Calculated properties

[HSE06] Ca2LaSbO6 in P21/c, (001) surface, ending in O over O and LaSb, from the bulk band edges: conduction band minimum below the vacuum level = 0.84 eV
[r2SCAN+rVV10 with HSE06 band edges] alpha-titanium nitride iodide in Pmmn, No. 59, O substitutional on I (O_I), in equilibrium with the host's decomposition products: defect formation energy at the valence band maximum (q = 0) = 1.50 eV, defect formation energy at the valence band maximum (q = -1) = 1.51 eV
[HSE06] α-calcium fluoride, H–vacancy defect pair (H_i–V_Ca) (remark: v_Ca–H_i(-3) may not be converged): (−1/−3) thermodynamic transition level above the valence band edge = 7.51 eV, (−1/−3) thermodynamic transition level below the conduction band edge = 1.94 eV
[r2SCAN+rVV10] HgCd2S3 in Cc, (13-3) surface, ending in HgCd2S3 over HgCd2S3, from the bulk band edges: ionization energy = 6.14 eV
[r2SCAN with HSE06 band edges] O6 Sc1 Y3 in Ia-3, No. 206, Zr substitutional on Sc (Zr_Sc), Δμ at the growth limit of lowest defect ΔHf (remark: further charges may be stable): defect formation energy at the valence band maximum (q = +1) = -4.39 eV, defect formation energy at the valence band maximum (q = 0) = 0.12 eV, defect formation energy at the valence band maximum (q = -1) = 5.51 eV
[r²SCAN] In2 O1 Y6(110) slab in Fm-3m, No. 225, outermost layer half a plane of Y, subsurface Y2In2O: displacement of surface yttrium atoms away from the middle of the slab = -0.01 angstrom
[r2SCAN+rVV10] phosphorus (P) in Pm, No. 6: exfoliation energy = 8.0 meV/Å², exfoliation energy per atom = 27 meV/atom, exfoliation energy from a more stable stacking = 16.5 meV/Å², single-layer ionisation potential = 5.26 eV
[r2SCAN with HSE06 band edges] Rh2O3(II)-type gallium oxide, N substitutional on O (N_O), Wyckoff position 8d at (0.15, 0.39, 0.4) (remark: further charges may be stable): (0/−1) thermodynamic transition level above the valence band edge = 2.32 eV, (0/−1) thermodynamic transition level below the conduction band edge = 1.98 eV [experimental value: Ga2O3 (β, C2/m): defect level above the valence band = 0.165 eV (film, for N, acceptor)]
[r²SCAN] triclinic stannous pyrophosphate: atomic volume = 15.7 Å³/atom [experimental value: volume = 15.01 Å³/atom (93 K, diffraction)]
[r2SCAN with HSE06 band edges] Ge1 O5 Sr3 in P4/ncc, No. 130, F substitutional on O (F_O), Wyckoff 4c, x = 0.25, y = 0.25, z = 0.21, in the chemical potential limit that most favors the defect: defect formation energy at the valence band maximum (q = +1) = -2.90 eV, defect formation energy at the valence band maximum (q = -1) = 5.48 eV
[r2SCAN with HSE06 band edges] magnesium sulfate (MgSO4) in Cmcm, No. 63, Al substitutional on Mg (Al_Mg) (remark: further charges may be stable): emission bandwidth at 300 K for hole capture by a center of charge 0 = 1.18 eV
[r²SCAN] full-Heusler ScPd2Pb(100) slab, outermost layer ScPb, subsurface 2 Pd: workfunction = 3.52 eV